Simulation summary

Crystal, Space group, System, Functional, Remark, Result, experiment
tetragonal AgGaS2, -, -, revPBE, without LO-TO splitting, highest optical phonon frequency at Γ 324 cm^-1, highest zone-centre phonon 368.3 cm⁻¹ (E(TO) mode)
hexagonal perovskite Ba5Nb4O15, -, -, DFT-PBEsol, -, enthalpy of formation -3.03 eV atom⁻¹, -
strontiofluorite (F2Sr), -, -, rev-vdW-DF2, -, bulk modulus K 71 GPa, bulk modulus 69 GPa
rhombohedral Bi, -, -, BEEF-vdW, -, a-axis lattice constant 4.624 angstrom; lattice parameter c 12.593 angstrom, "a = 4.546, c = 11.862 Å (hexagonal axes, 298 K, asymmetric X-ray film method)"
triclinic Au2K2S4Sn, P-1, -, vdW-DF3-opt2, -, theoretical minimum direct energy gap 1.74 eV, -
B2 GaRh, Pm-3m, -, DFT (r2SCAN), -, enthalpy of formation -0.72 eV atom⁻¹, "formation enthalpy -146.4 kJ/mol (powder, high-temperature direct synthesis calorimetry)"
orthorhombic FeLiO4P, Pnma, -, revPBE, -, a-axis lattice constant 10.558 angstrom; lattice parameter b 6.098 angstrom; lattice parameter c 4.790 angstrom, "a = 10.324, b = 6.004, c = 4.694 Å (olivine, powder, Pnma setting, X-ray diffraction, on the paper's own axes)"
hexagonal PbRh, P6/mmm, -, DFT-PBEsol, -, enthalpy of formation -0.07 eV atom⁻¹, formation enthalpy -33 kJ/mol (high-temperature direct synthesis calorimetry)
weissbergite (TlSbS2), P-1, -, vdW-DF-cx, -, "a-axis lattice constant 6.075 angstrom; lattice parameter b 6.283 angstrom; lattice parameter c 11.739 angstrom; unit cell angle ∠(b, c) 102.31 degrees; ∠(a, c) 97.55 degrees; γ 104.70 degrees", "a = 6.123, b = 6.293, c = 11.838 Å (on the paper's own axes)"
orthorhombic FeKO2, Pbca, -, r2SCAN+D3, -, theoretical minimum direct energy gap 2.75 eV, -
Fe2SiO4, Pnma, -, hybrid DFT (HSE06), -, cell volume per atom 11.0 Å³ per atom, volume 10.98 Å³/atom (diffraction)
orthorhombic GaNdO3, Pnma, -, PBE0, -, highest zone-centre mode frequency (LO/TO splitting included) 700 cm^-1, -
cubic BaZrO3, Pm-3m, -, PBE0, -, C33 322 GPa; C44 93.2 GPa; C66 93.2 GPa, -
HgCl, I4/mmm, on the r2SCAN+rVV10 structure, r2SCANh, -, theoretical minimum direct energy gap 3.95 eV, -
A15 IrNb3, -, -, MS2, -, magnetic moment 0.00 μB/atom, -
cubic Li2S, -, -, optB88-vdW, -, a-axis lattice constant 5.686 angstrom, a = 5.7 Å (fluorite)
paraelectric ISSb, Pnma, -, revPBE+D3, -, enthalpy of formation -0.38 eV atom⁻¹, ISSb (phase not stated): formation enthalpy -25.4 kcal/mol (vapour pressure measurement)
tetragonal O4PTb, I4_1/amd, -, "BLYP, Reuss's bound, as under hydrostatic pressure", -, bulk modulus K 121 GPa, -
Y3Fe5O12, Ia-3d, -, r2SCAN0, -, Fe spin moment 4.10 μB, "ordered moment 3.75 μB (garnet, for Fe, octahedral (a) site, polarized neutron diffraction)"
cubic O8Te3Zr, Ia-3, -, "r2SCAN+rVV10, corrected for spin-orbit coupling", -, enthalpy of formation -1.79 eV atom⁻¹, -
monoclinic Li2SO4·H2O, P2_1, on the r2SCAN structure, "r2SCAN with independent particles and HSE06's gap, at long wavelengths", -, real part of the refractive index 1.50; optical anisotropy Δn 0.0185, "refractive index 1.4771 (single crystal, at 365 nm, least principal value, 298 K), size of the birefringence 0.025 (single crystal, at 532 nm)"
cubic Nb3Sn, -, -, "PET-OMat (a learned potential that was trained on PBE), at its own relaxed structure and not DFT's", -, cell volume per atom 18.9 Å³ per atom, volume 18.42 Å³/atom (diffraction)
alpha-Bi2O3, -, -, DFT-PBE, -, "a-axis lattice constant 5.936 angstrom; lattice parameter b 8.360 angstrom; lattice parameter c 7.572 angstrom; ∠(a, c) 112.65 degrees", "a = 5.849, b = 8.164, c = 7.504 Å (alpha, monoclinic, 300 K, synchrotron powder XRD, on the paper's own axes)"
delafossite AlCuO2, R-3m, -, DFT (r2SCAN), -, low-frequency dielectric constant 9.0, "static permittivity 9.3 (single crystal, in the basal plane, infrared reflectance and fringe fit)"